GaPd8Ru2 [C2/m]
functional: GGA-PBEsol
average Ru-site bond length (12 nearest neighbors): 2.704 Å

CaBPO5 [P3221]
functional: MACE-MPA-0 (machine-learned potential)
cell volume per atom: 11 Å^3/atom
expt.: volume = 10.65 Å³/atom (diffraction)

Y2BaN2 [I4/mmm]
functional: HSE
theoretical E_g^dir: 0.181 eV

CaCd5Se6 [C2/m]
functional: GGA-PBEsol
formation enthalpy: -0.7 eV/atom

Ni6Pd2Fe [C2/m]
functional: PBEsol+DMFT
maximum PM-phase persistent d-shell moment: 2.712 Bohr magnetons
largest instantaneous d-electron local moment: 2.883 Bohr magnetons

SnMo2ZrSe8 [P2/m]
functional: r2SCAN+rVV10
electronic DOS in a window of about ±0.4 eV centered on the Fermi energy: 0.405 states/eV per atom

Si7Ge5 [Cm]
functional: r²SCAN
formation enthalpy: 0.4 eV/atom

NiCoCaGe2 [I-4m2], (001) biaxial strain, ε = -2%
functional: PBEsol+DMFT
maximum PM-phase persistent d-shell moment: 0.311 Bohr magnetons
largest instantaneous d-electron local moment: 1.412 Bohr magnetons
quasiparticle mass renormalization: 1.381

scandium sesquitelluride [Fmm2]
functional: r2SCAN+D3(BJ)
theoretical density: 5.165 g/cm³
average nearest-neighbor distance ⟨d_NN⟩: 2.868 Å
unit-cell edge length a: 4.139 Å
cell parameter along the b axis: 20.56 Å
unit cell dimension c: 7.144 Å
average Sc-site bond length (6 nearest neighbors): 2.937 Å
expt.: Sc2Te3 (phase not stated): density = 5.29 g/cm³

Sr2ZrTiO6 [P4/mmm], on the lattice of Ca2ZrTiO6
functional: r²SCAN
remark: doubtful
hole effective mass m_h* harmonically averaged over directions: 1.248 mₑ

Sn2FeBa3O9 [P-3m1], at 5 GPa
functional: AM05
net magnetization: 0.3 μB/atom

Al2InB2As5 [R3m]
functional: N12
formation enthalpy: 0.1 eV/atom

SbNi2GaO6 [R3]
functional: SCAN+rVV10
net magnetization: 0.0 μB/atom

LaCoPb6 [P4/mmm]
functional: PET-OMat-S (machine-learned potential)
minimum optical phonon frequency ω_min at the Γ point (imaginary modes negative): 20.72 1/cm

InNaP [P-1]
functional: LDA
cell volume per atom: 23 Å^3/atom

Fe2BiLaO6 [Pmn2_1]
functional: HSE
net magnetization: 1.0 μB/atom

C4H9NO4Se [Pc], +1.6% biaxial strain in the (001) plane
functional: HSE06+D3(BJ)
remark: doubtful: the cell may not be fully relaxed
electron effective mass m*: 2.17 mₑ

Cu3Pt2Ni [Pmmm]
functional: LDA
net magnetization: 0.1 μB/atom

niobium monoselenide [P-6m2], using the NbS cell parameters
functional: GGA-PBEsol
electronic DOS in a window of about ±0.2 eV centered on the Fermi energy: 0.532 states/eV per atom
Fermi velocity averaged over the Fermi surface: 6.013 10⁵ m/s

Ta5Cr4Ni [P4/mmm]
functional: r²SCAN
theoretical density: 13.34 g/cm³
average nearest-neighbor distance ⟨d_NN⟩: 2.651 Å
unit-cell edge length a: 3.096 Å
unit cell dimension c: 15.21 Å
average Cr-site bond length (8 nearest neighbors): 2.665 Å

HfS2I2 [P-1]
functional: r2SCAN+D3(BJ)
electron effective mass m*: 1.68 mₑ

IrZnBr6 [R-3]
functional: SevenNet-l3i5 (machine-learned potential)
minimum optical phonon frequency ω_min at the Γ point (imaginary modes negative): 55.73 1/cm

CdNaCl3 [R-3]
functional: MACE-MPA-0 (machine-learned potential)
cell volume per atom: 26 Å^3/atom

RuB [Immm]
functional: PET-MAD-S 1.6 (machine-learned potential)
K_0: 319 GPa
expt.: RuB (P-6m2): bulk modulus = 261 GPa (powder)

CsCl-type caesium bromide
functional: EV93
remark: doubtful
hole effective mass m_h* harmonically averaged over directions: 1.577 mₑ

NiNb [P4/mmm], using the NbPd cell parameters
functional: r2SCAN-L
electronic DOS in a window of about ±0.2 eV centered on the Fermi energy: 1.044 states/eV per atom
Fermi velocity averaged over the Fermi surface: 3.710 10⁵ m/s
maximum local spin moment: 0.024 Bohr magnetons

Cu8CoTi7 [Pmm2], uniaxially strained by -1.5% along [001]
functional: r²SCAN
longest Co bond length in the first coordination shell: 3.117 Å
mean strain normal to the load axis: 0.585 %

WV2Ti [Immm], (100) in-plane biaxial strain of -3%, no out-of-plane cell relaxation
functional: HSE12s
electronic DOS in a window of about ±0.2 eV centered on the Fermi energy: 1.058 states/eV per atom
Fermi velocity averaged over the Fermi surface: 3.733 10⁵ m/s
strain-induced change in total energy: 38.04 meV per atom
mean in-plane stress σ_∥ (positive = tensile): -14.56 GPa

Cu8Pd [I4/mmm], uniaxially strained by +1.2% along [001]
functional: GGA-PBEsol
remark: doubtful: the k-mesh, or the interpolation on it, may be too coarse
electronic DOS in a window of about ±0.2 eV centered on the Fermi energy: 0.291 states/eV per atom

TiHfSr3O7 [I4mm]
functional: WC
hole effective mass m_h* harmonically averaged over directions: 1.397 mₑ

In3AsSb2 [Cm], +1.6% uniaxial strain along [010]
functional: GGA-PBEsol
cell volume per atom: 25 Å^3/atom

USb [Fm-3m]
functional: MS0
electronic DOS in a window of about ±0.2 eV centered on the Fermi energy: 2.910 states/eV per atom
Fermi velocity averaged over the Fermi surface: 0.940 10⁵ m/s
spin polarization near E_F: 87.26 %
maximum local spin moment: 2.429 Bohr magnetons
expt.: ordered moment = 2.82 μB (rock-salt, for U, neutron scattering)